Ti3VIn2 [P4/mmm], at 10 GPa
functional: SOGGA11
near-Fermi-level density of states (DOS, window half-width ≈ 0.2 eV): 0.763 states/eV per atom

Ti3Cu3SiGe2 [P-62m], on the lattice of Sc3Cu3SiGe2
functional: DFT-HSE06
near-Fermi-level density of states (DOS, window half-width ≈ 0.2 eV): 0.683 states/eV per atom

calcium lanthanum sulfide (CaLaS2) [P4/mmm]
functional: DFT (LDA)
near-Fermi-level density of states (DOS, window half-width ≈ 0.2 eV): 0.326 states/eV per atom
Fermi-surface average of vF: 7.038 10⁵ m/s

ScMo5 intermetallic [C2/m]
functional: DFT (LDA)
near-Fermi-level density of states (DOS, window half-width ≈ 0.2 eV): 0.699 states/eV per atom

Au3InSb2 [I4/mmm], +5.4% shear strain between [100] and [001]
functional: DFT-r2SCAN
near-Fermi-level density of states (DOS, window half-width ≈ 0.2 eV): 0.394 states/eV per atom
E(ε) − E(0): 1.574 meV atom⁻¹
τ_shear: 0.376 GPa

Mg6ZnGa intermetallic [I4/mmm]
functional: DFT-PBEsol
near-Fermi-level density of states (DOS, window half-width ≈ 0.2 eV): 0.384 states/eV per atom

Ru2RhAl3 intermetallic [Cmmm]
functional: OFR2
near-Fermi-level density of states (DOS, window half-width ≈ 0.2 eV): 0.647 states/eV per atom

MoNi2Ga [P4/mmm], on the lattice of MoNi2Al
functional: DFT-PBEsol
near-Fermi-level density of states (DOS, window half-width ≈ 0.2 eV): 0.858 states/eV per atom
Drude ħω_p (rms average over x, y and z): 5.837 eV
in-plane Drude plasma frequency: 6.148 eV
Drude ħω_p (c-axis component): 5.159 eV
direction-averaged ρλ: 6.912 10⁻¹⁶ Ω m²
(ρλ)_ab: 6.069 10⁻¹⁶ Ω m²

B19 VPt [Pmma], +1.6% uniaxial strain along [010]
functional: DFT (LDA)
near-Fermi-level density of states (DOS, window half-width ≈ 0.2 eV): 1.006 states/eV per atom
Fermi-surface average of vF: 3.055 10⁵ m/s

titanium palladium germanide (TiPdGe) [P-62m]
functional: DFT-HSE06
near-Fermi-level density of states (DOS, window half-width ≈ 0.2 eV): 0.234 states/eV per atom

rubidium erbium telluride (RbErTe2) [R-3m]
functional: DFT-PBEsol
remark: doubtful
near-Fermi-level density of states (DOS, window half-width ≈ 0.2 eV): 1.675 states/eV per atom

AgAl intermetallic [P4/mmm]
functional: DFT-HSE06
near-Fermi-level density of states (DOS, window half-width ≈ 0.2 eV): 0.330 states/eV per atom
Fermi-surface average of vF: 9.843 10⁵ m/s

W2Rh3Zn intermetallic [P4/mmm]
functional: HISS
near-Fermi-level density of states (DOS, window half-width ≈ 0.2 eV): 0.375 states/eV per atom

MgZrNi2 intermetallic [Fm-3m]
functional: r2SCAN+rVV10
near-Fermi-level density of states (DOS, window half-width ≈ 0.2 eV): 0.684 states/eV per atom
Fermi-surface average of vF: 4.864 10⁵ m/s

α-tin monoxide, -3% uniaxial strain along [110], other dimensions held
functional: r2SCAN+D3(BJ)
near-Fermi-level density of states (DOS, window half-width ≈ 0.2 eV): 0.048 states/eV per atom
E(ε) − E(0): 9.896 meV atom⁻¹
uniaxial stress (tension positive): -6.254 GPa

cobalt nickel zinc silicide (CoNiZnSi) [F-43m]
functional: DFT-HSE06
near-Fermi-level density of states (DOS, window half-width ≈ 0.2 eV): 0.193 states/eV per atom
spin polarization near the Fermi level: 12.30 %
highest spin magnetic moment among all atomic sites: 1.573 μ_B

HfIrPdIn intermetallic [F-43m]
functional: rSCAN
near-Fermi-level density of states (DOS, window half-width ≈ 0.2 eV): 0.549 states/eV per atom
Fermi-surface average of vF: 5.087 10⁵ m/s

CaZnAgSi2 [I-4m2]
functional: WC
near-Fermi-level density of states (DOS, window half-width ≈ 0.2 eV): 0.205 states/eV per atom

La3Ga2 intermetallic [I4/mmm], on the lattice of La3Cd2
functional: r2SCAN+SOC
near-Fermi-level density of states (DOS, window half-width ≈ 0.2 eV): 1.213 states/eV per atom

full-Heusler Co2FeAl, +1.5% uniaxial strain along [111]
functional: DFT-r2SCAN
near-Fermi-level density of states (DOS, window half-width ≈ 0.2 eV): 0.303 states/eV per atom
Fermi-surface average of vF: 5.674 10⁵ m/s
spin polarization near the Fermi level: 23.98 %
highest spin magnetic moment among all atomic sites: 2.953 μ_B
E(ε) − E(0): 2.835 meV atom⁻¹
uniaxial stress (tension positive): 5.276 GPa
measured: CoFe0.5Al0.5 (Pm-3m): ordered moment 2.68 μB (film, 10 nm, for Fe, 300 K, XMCD sum rules)

V2Ni2PtPd intermetallic [Pmm2], -1.5% biaxial strain in the (100) plane
functional: DFT-HSE06
near-Fermi-level density of states (DOS, window half-width ≈ 0.2 eV): 0.567 states/eV per atom
E(ε) − E(0): 5.832 meV atom⁻¹
⟨σ∥⟩ (tension positive): -4.432 GPa

Ag3Ga2 intermetallic [P-3m1]
functional: DFT (LDA)
near-Fermi-level density of states (DOS, window half-width ≈ 0.2 eV): 0.249 states/eV per atom

Au3Cu [Pm-3m]
functional: DFT-r2SCAN
remark: doubtful
near-Fermi-level density of states (DOS, window half-width ≈ 0.2 eV): 0.319 states/eV per atom

MAX-phase niobium gallium carbide, -1.5% biaxial strain in the (0001) plane
functional: r2SCAN+D3(BJ)-ATM+SOC
near-Fermi-level density of states (DOS, window half-width ≈ 0.2 eV): 0.393 states/eV per atom
E(ε) − E(0): 5.782 meV atom⁻¹
⟨σ∥⟩ (tension positive): -4.542 GPa